As3K5Sr2 (I4/mmm) | MACE-MPA-0 (machine-learned potential) | second-order elastic constant C44 9.99 GPa | Poisson's ratio (Hill) 0.255 | longitudinal sound velocity vl (polycrystalline) 3.419 km/s | polycrystalline transverse sound velocity 1.960 km/s | θD from elastic constants 196.6 K
BiSbSe3 (R3m) | DFT (LDA) | second-order elastic constant C44 40.23 GPa
wurtzite GaP (P63mc) | GFN1-xTB (tight binding) | second-order elastic constant C44 30.92 GPa | Poisson's ratio (Hill) 0.268 | empirically estimated Vickers hardness 5.721 GPa | longitudinal sound velocity vl (polycrystalline) 5.675 km/s | polycrystalline transverse sound velocity 3.196 km/s | θD from elastic constants 374.8 K; vs experiment: GaP (F-43m): Poisson's ratio = 0.31 (single crystal), microindentation hardness = 9.2 GPa (300 K), longitudinal speed of sound = 6.32 km/s (298 K), transverse speed of sound = 3.75 km/s, Debye temperature = 446 K (300 K)
L12 PdPt3 | DFT-PBEsol | second-order elastic constant C44 91.57 GPa | Poisson's ratio (Hill) 0.378 | longitudinal sound velocity vl (polycrystalline) 4.343 km/s | polycrystalline transverse sound velocity 1.922 km/s | θD from elastic constants 262.6 K
Lu (Fm-3m) | DFT-PBEsol | second-order elastic constant C44 36.04 GPa
bcc W | DFT-PBE | second-order elastic constant C44 145.2 GPa | Poisson's ratio (Hill) 0.288 | longitudinal sound velocity vl (polycrystalline) 5.160 km/s | polycrystalline transverse sound velocity 2.814 km/s | θD from elastic constants 369.9 K; vs experiment: C44 = 151.4 GPa (cubic, single crystal, 293 K), Poisson's ratio = 0.28 (polycrystal, 295 K), longitudinal speed of sound = 5183 m/s, transverse speed of sound = 2.9 km/s, Debye temperature = 400 K (bcc)
In2GaP3 (P3m1), on the lattice of In2GaAs3 | DFT-PBEsol | second-order elastic constant C44 30.31 GPa | Poisson's ratio (Hill) 0.179 | longitudinal sound velocity vl (polycrystalline) 4.542 km/s | polycrystalline transverse sound velocity 2.841 km/s | θD from elastic constants 313.1 K
ordered CdS0.5Te0.5 (R3m) | DFT-PBE | second-order elastic constant C44 11.92 GPa | Poisson's ratio (Hill) 0.348 | longitudinal sound velocity vl (polycrystalline) 3.437 km/s | polycrystalline transverse sound velocity 1.661 km/s | θD from elastic constants 177.0 K